Simulation summary

Calculations on Bi substituting for Mo (BiMo) in a sheet of MoTe2 (25% Bi) with DFT (PBE) (remark: doubtful) yield a work function φ of 4.53 eV.
Calculations on Sb substituting for Si (SbSi) in Fe2Si (I4/mmm) (1 in 9) with DFT (PBEsol) yield a lattice parameter a of 2.868 Å, a unit-cell parameter c of 8.053 Å, a mean dopant–neighbour distance over the 8 closest atoms of 2.511 Å and a change in average atomic volume of 6.350 %.
With EAM (force field), we obtain for CuNi2Co3 (P-3m1) a second-order elastic constant C44 of 59.99 GPa and a ν (Hill average) of 0.315.
Calculations on AlFeCo2(110) surface (P4/mmm) (8.1 Å film) with DFT (PBE) yield a ⟨d_NN⟩ of 2.419 Å, a geometric slab thickness excluding atomic radii of 6.346 Å and a minimum interatomic distance of 2.377 Å.
Calculations on Ge(111) surface (9.8 Å film, hydrogen-capped) with DFT (PBEsol) yield a VBM depth below vacuum of 4.44 eV.
With DFT (r2SCAN), we obtain for P substituting for S (site 1 of 3) in Cd4ZnS3Se2 (Cm) (1 in 9) (remark: doubtful: the moment doesn't fit the electron count, so bands are partly filled on this k-mesh) a cell spin magnetic moment of 0.548 μB and a maximum atom-resolved spin moment of 0.079 μB.
With PBE+SOC, we obtain for a 2D sheet of WSSe (P3m1) (2 layers) a harmonic average of the effective mass of holes over crystal directions of 0.806 m0.
Calculations on CdAgLi2 (F-43m) with DFT (PBEsol) yield a K_0 of 49 GPa.
Calculations on θ-Al2O3(100) surface (11.5 Å film) with HSE06@PBE yield a calculated band gap E_g of 6.22 eV. In experiments on bulk Al2O3 (θ, C2/m), the band gap is 7.4 eV.
Calculations on Ni8GeSi3 (Pm) with DFT (LDA) yield an E_f of -0.58 eV per atom.
With SevenNet-0 (machine-learned potential), we obtain for umangite (Cu3Se2) a volume per atom of 17.7 Å3/atom. When it is measured, the volume is 17.54 Å³/atom (diffraction).
With DFT (PBEsol), we obtain for La2Be3As2P2 (Amm2) a DOS within ~0.4 eV of E_F of 0.220 states/eV per atom.
Calculations on the (110) surface of tetragonal BaO2 (I4/mmm) (13.3 Å film) with DFT (r2SCAN) yield a ⟨d_NN⟩ of 1.889 Å, a geometric slab thickness excluding atomic radii of 10.69 Å and a minimum interatomic distance of 1.491 Å.
With DFT (PBE), we obtain for AlGaO3(11-20) surface (R3c) (4.9 Å film) a VBM depth below vacuum of 6.89 eV.
With SevenNet-l3i5+D3(BJ) (machine-learned potential), we obtain for a neutral vacancy on the Sn sublattice (VSn) (site 3 of 4) in SnZrC2 (P3m1) (48-atom cell, from the pure elements) an E_f of 3.98 eV.
Calculations on ZrV2CN2 (P3m1) with DFT (PBE) yield a DOS within ~0.4 eV of E_F of 0.649 states/eV per atom.
With DFT (PBEsol), we obtain for ordered Sc0.6In0.2Al0.2N (Imm2) an E_f of -1.41 eV per atom.
With DFT (r2SCAN), we obtain for cubic AlN(110) surface (F-43m) (10.8 Å film) a VBM depth below vacuum of 5.75 eV. As measured, AlN (P63mc) has an ionisation energy of 9.5 eV (air-exposed epitaxial film, unchanged after sputter and anneal, synchrotron ARUPS).
With HSE06@PBE, we obtain for a (001) film of CsI (about 12 Å thick, with K for the outermost Cs) a calculated band gap E_g of 4.44 eV.
Calculations on a neutral Si-on-Sn antisite (SiSn) (site 2 of 3) in ordered Sn1.5Ge0.5SiN4 (Pm) (28-atom cell, from the pure elements) with MS2 (remark: doubtful: it includes the strain energy of another functional's geometry) yield an E_f of -2.39 eV.
Calculations on ordered Hf0.5Zr0.5Br2Cl2 (P2) with DFT (r2SCAN) (remark: doubtful: it includes the strain energy of another functional's geometry) yield a mixing energy relative to HfZrCl8 and HfZrBr8 in the P2 structure of 0.102 meV per atom.
With DFT (PBE), we obtain for a neutral As vacancy in Al4PAsSb2 (R3m) (32-atom cell) (remark: doubtful) a cell spin magnetic moment of 0.092 μB and a maximum atom-resolved spin moment of 0.004 μB.
With HSE06@PBE, we obtain for a 2D sheet of ordered TlCl0.5I0.5 (Amm2) (3 layers) a calculated band gap E_g of 1.94 eV.
Calculations on a neutral Zn vacancy (site 3 of 3) in Mg2Zn3S4Se (R3m) (40-atom cell) with vdW-DF2 (remark: doubtful: the moment doesn't fit the electron count, so bands are partly filled on this k-mesh) yield a cell spin magnetic moment of 1.568 μB and a maximum atom-resolved spin moment of 0.342 μB.